DFT results

| formula | symmetry | system | functional | result | observed |
|---|---|---|---|---|---|
| tetragonal YLiO2 | I41/amd | - | PBEsol | mass per unit volume 4.23 g/cm^3 | YLiO2 (phase not stated): density = 4.12 g/cm³ |
| Ba2YCu3O7 | Pmmm | - | PBEsol | cell volume per atom 13 Å³/atom | volume = 13.33 Å³/atom (diffraction) |
| NiScAsH | P-6m2 | - | r2SCAN | formation energy ΔE_cp relative to the most competing phases -23 meV per atom; N(E_F) 0.23 per eV per atom | - |
| RbKTe2 | P63/mmc | temperature: 300 | r2SCAN+rVV10 | κ_L along the highest-κ direction at room temperature (r2SCAN, BTE) 0.60 W/m·K; smallest eigenvalue of the κ_L tensor at room temperature (r2SCAN-BTE) 0.51 W/m·K; ratio of largest to smallest principal lattice thermal conductivity at room temperature from the phonon Boltzmann equation at the r²SCAN level 1.19; directionally averaged lattice thermal conductivity κ_l at room temperature for a monoisotopic composition (Peierls–Boltzmann equation, r2SCAN) 0.57 W/m·K; ⟨Γ/ω⟩ (phonon BTE, r2SCAN, 300 K) 7.7 %; off-diagonal share of the lattice thermal conductivity at room temperature from r2SCAN Boltzmann transport 14 % | - |